Calculated properties

Task: estimate the PBEsol result for tetragonal BiSr$_2$Cs$_2$As (P4mm, No. 99) (remark: without LO-TO splitting).
Answer: highest phonon wavenumber at q = 0 (without LO–TO splitting) 141 cm^-1

Task: estimate the PBEsol result for beta-CuCNS (P6$_3$mc, No. 186) (shear strain of +1.8% between the [0001] and [1$\bar{1}$00] directions) (remark: without LO-TO splitting).
Answer: highest phonon wavenumber at q = 0 (without LO–TO splitting) 2167 cm^-1
As measured, unstrained CuCNS (3-layer polytype, R3m) has a highest zone-centre phonon of 2173 cm⁻¹ (powder, Raman).

Q: What does PBEsol give for cubic Co$_3$Hf (Pm$\bar{3}$m, No. 221) (in the HfIr$_3$ lattice) (remark: without LO-TO splitting)?
A: The highest phonon wavenumber at q = 0 (without LO–TO splitting) is 151 cm^-1.

Task: estimate the PBEsol result for Sr2PCl (R-3m) (remark: without LO-TO splitting).
Answer: highest phonon wavenumber at q = 0 (without LO–TO splitting) 243 cm^-1